Task: estimate the DFT-PBE result for Cd₅Ga₃ [R3̄m] (remark: doubtful).
Answer: D(EF) 0.286 states/eV per atom

Task: estimate the DFT-PBE result for ordered Ga₀.₅Al₀.₅Sb [R3m].
Answer: a-axis length 4.402 Å, lattice constant c 21.55 Å, volumetric mass density 4.686 g cm⁻³, mean nearest-neighbour (NN) spacing 2.694 Å, shortest center-to-vertex distance in the Ga coordination polyhedron 2.693 Å and longest center-to-vertex distance in the Ga coordination polyhedron 2.695 Å

Q: What does PET-MAD-S 1.6 (machine-learned potential) give for TaSbO₅ [Cmmm] (at 20 GPa)?
A: The average volume per atom is 15.6 A^3/atom.

Task: estimate the DFT-PBE result for ZrGeSi4N8 [Pm].
Answer: electron band mass 0.66 m_e

Task: estimate the DFT-PBEsol result for alpha-quartz SiO2 [P3121] (+2.4% biaxial strain in the (0001) plane, other dimensions held).
Answer: electron band mass 0.51 m_e
When SiO2 (amorphous) is measured, the electron mass is 0.5 m_e (film, tunnelling effective mass, thermally grown thin oxide, Fowler-Nordheim tunnelling).

Task: estimate the PET-OMat-S (machine-learned potential) result for CaSc₂Si₂O₈ [P3̄c1] (-0.8% equibiaxial strain in (0001)).
Answer: average volume per atom 14.8 A^3/atom

Task: estimate the DFT (r2SCAN) result for an isolated sheet of SnO.
Answer: electron affinity 2.31 eV

Q: What does DFT-PBEsol give for FeNi₇ [C2/m]?
A: The volumetric mass density is 9.238 g cm⁻³, the mean nearest-neighbour (NN) spacing is 2.449 Å, the a-axis length is 8.513 Å, the b-axis length is 4.914 Å, the lattice constant c is 4.257 Å and the interaxial angle β in the conventional cell is 109.6 deg.

Task: estimate the optB86b-vdW result for Ti₆AgAu [I4/mmm].
Answer: N(E) within ~0.4 eV of EF 1.591 states/eV per atom, spin polarisation in the vicinity of the Fermi level -1.14 % and largest local spin magnetic moment μ_spin 0.116 Bohr magnetons

Task: estimate the r²SCAN+D3(BJ) result for HfS₂ [P3̄m1] (same cell size and shape as HfSe₂).
Answer: lowest optical phonon frequency at Γ (imaginary shown as negative) 142.7 cm⁻¹

Task: estimate the PET-OMat-S+D3(BJ) (machine-learned potential) result for Sb₂STe₂ [R3m] (at 1.5 GPa) (remark: without LO-TO splitting).
Answer: highest Γ-point phonon frequency 200 cm⁻¹

Q: What does DFT-PBEsol give for Al₂NP [P3m1] (-2.4% equibiaxial strain in (0001))?
A: The lowest optical phonon frequency at Γ (imaginary shown as negative) is 142.7 cm⁻¹.

Task: estimate the DFT (LDA) result for NiPt [P-6m2] (+2.4% uniaxial strain along [0001]).
Answer: N(E) within ~0.2 eV of EF 1.767 states/eV per atom, mean Fermi velocity ⟨vF⟩ 2.462 10⁵ m/s, spin polarisation in the vicinity of the Fermi level -72.65 %, largest local spin magnetic moment μ_spin 0.760 Bohr magnetons and uniaxial normal stress (compression negative) 6.474 GPa
When unstrained Ni0.5Pt0.5 (alloy, Fm-3m) is measured, the ordered moment is 0.28 μB (for Ni, magnetic diffuse neutron scattering).

Task: estimate the AM05 result for Cd₃SeTe₂ [P3m1].
Answer: theoretical E_gap 0.31 eV

Q: What does r²SCAN+D3(BJ) give for InS [P6₃/mmc]?
A: The average volume per atom is 26.5 A^3/atom.
Experimentally, InS (Pnnm) has a volume of 23.29 Å³/atom (diffraction).

Task: estimate the DFT-PBEsol result for Hf₃Al₃C₅ [P6₃/mmc] (-1% equibiaxial strain in (0001)).
Answer: relative change in the (0001) interplanar spacing 0.513 %

Q: What does DFT (LDA) give for an isolated sheet of As?
A: The ionisation energy is 3.85 eV.

Task: estimate the PBE+D3(BJ) result for ordered Mg₀.₇₅Zn₀.₂₅SiAs₂ [P1] (remark: doubtful: it includes the strain energy of another functional's geometry).
Answer: E_f -0.23 eV/atom

Task: estimate the GW (G0W0@PBE) result for ScInN2 [P3m1].
Answer: theoretical direct gap Eg,dir 1.978 eV

Q: What does SevenNet-l3i5 (machine-learned potential) give for SnSiO4 [Pmn21] (Pm order with 33% unlike pairs)?
A: The average volume per atom is 10.2 A^3/atom.

Q: What does PBEsol+D3 give for KLaSn₂O₆ [I4̄2m] (-1.5% equibiaxial strain in (001))?
A: The electron band mass is 0.30 m_e.

Q: What does DFT-PBE give for TaP [I4₁md]?
A: The C44 is 115.4 GPa, the Poisson's ratio (Hill) is 0.257, the polycrystalline longitudinal sound velocity is 5.734 km/s, the vt (polycrystal) is 3.278 km/s and the θD from elastic constants is 431.4 K.

Q: What does DFT (LDA) give for InGaSe₃ [R32]?
A: The average volume per atom is 23.0 A^3/atom.

Task: estimate the DFT-PBE result for IrPt₂NiSi₄ [Pm] (at 8 GPa).
Answer: longest center-to-vertex distance in the Pt coordination polyhedron 2.897 Å and ΔV/V0 -3.884 %

Task: estimate the HSE06@PBE result for MgGeO₂ [P4/nmm] (same cell size and shape as MgSnO₂).
Answer: theoretical direct gap Eg,dir 2.420 eV

Task: estimate the DFT (r2SCAN) result for NbO2 [I41/a] (-2.4% uniaxial strain along [001], other dimensions held).
Answer: theoretical direct gap Eg,dir 0.796 eV

Q: What does GFN1-xTB (tight binding) give for InP [P-6m2]?
A: The polycrystalline shear modulus in the Voigt-Reuss-Hill approximation is 36.21 GPa, the VRH Young's modulus is 95.40 GPa and the ΔE relative to R3̄m is 107.2 meV per atom.
In experiments on InP (F-43m), the shear modulus is 33 GPa and the Young's modulus is 89 GPa.

Task: estimate the GFN1-xTB (tight binding) result for B₂NAs [P3m1] (at 2 GPa).
Answer: N(E) within ~0.4 eV of EF 0.194 states/eV per atom

Task: estimate the SevenNet-0 (machine-learned potential) result for Cs₂AgTlCl₆ [P4/mmm].
Answer: polycrystalline shear modulus in the Voigt-Reuss-Hill approximation 9.04 GPa, VRH Young's modulus 23.66 GPa, C11 47.02 GPa, C12 16.71 GPa, C13 13.15 GPa and C33 21.24 GPa

Q: What does DFT-PBE give for ordered ZnS₀.₅Se₀.₅ [P3m1] (+3% biaxial strain parallel to (0001), zero out-of-plane strain) (remark: doubtful)?
A: The mean electronic dielectric constant ε∞ is 6.630 and the mean long-wavelength refractive index is 2.575.

Task: estimate the DFT-PBE result for ordered Ge₁.₅Si₁.₅N₄ [C2] (+2.4% biaxial strain parallel to (010), zero out-of-plane strain).
Answer: mean nearest-neighbour (NN) spacing 1.798 Å, shortest center-to-vertex distance in the Ge coordination polyhedron 1.874 Å and longest center-to-vertex distance in the Ge coordination polyhedron 1.917 Å

Q: What does PBE+D3(BJ) give for PtS₂ [P3̄m1] (remark: without LO-TO splitting)?
A: The highest Γ-point phonon frequency is 332 cm⁻¹.
In the lab, PtS2 (P-3m1) shows a highest zone-centre phonon of 343 cm⁻¹ (film, Raman).